Computed values

Compound	Symmetry	experiment	Method	Remark	Result
ReCl5	I4/m	-	r2SCAN+rVV10	-	maximum local magnetic moment 1.07 μB; μ_0M_s 0.00 T; energy of the lowest non-ferromagnetic order relative to the ferromagnetic state -17.4 meV per magnetic atom
TiPt	Pnma, #62	TiPt (Pm-3m): volume 16.26 Å³/atom (diffraction)	PBEsol, at 300 K with vibrations	-	PBEsol volume at room temperature including vibrational effects 15.39 Å^3/atom
terbium oxysulfide	P3̄m1, #164	-	PBE0	4f levels left out	PBE0 band gap 4.77 eV
NaMo3O6	P21/m	-	r2SCAN+rVV10	-	rigidity modulus 55 GPa; Young's modulus (Y) 137 GPa
MnO3Cl	Cmc21	-	r2SCAN+rVV10	-	magnetic moment per atom 0.0 μB/atom
Ca₄Pt₅Au₃	P2/m, #10	-	r²SCAN	-	magnetic moment per atom 0.0 μB/atom
Ra₂BaUO₆	Fm3̄m, #225	-	r²SCAN	-	electronic dielectric permittivity εel (r2SCAN meta-GGA) 3.99
La2BiH3	C2/m	-	r2SCANh	-	calculated min. direct gap 1.33 eV; volumetric mass density 7.02 g/cc; E_hull (compound itself excluded from the hull) 13 meV/atom
antimony selenide iodide	Pnma, #62	band gap 1.61 eV (SbSI type)	r²SCAN	-	calculated band gap 1.7 eV
potassium hexabromostannate(IV)	P3̄1m, #162	-	HSE	-	calculated band gap 2.8 eV
Hf₂BeAl₃	R3̄m, #166	-	r²SCAN	-	rigidity modulus 113.9 GPa; Young's modulus (Y) 264 GPa
MnFe4F15	C2/c	-	r2SCAN+U	-	current spin polarization along the optimal direction 0.0 %; max. AM spin splitting 0.00 eV; mean altermagnetic spin-splitting energy ⟨ΔE⟩ 0.000 eV; energy of the lowest non-altermagnetic order relative to the lowest altermagnetic order -5.9 meV per magnetic atom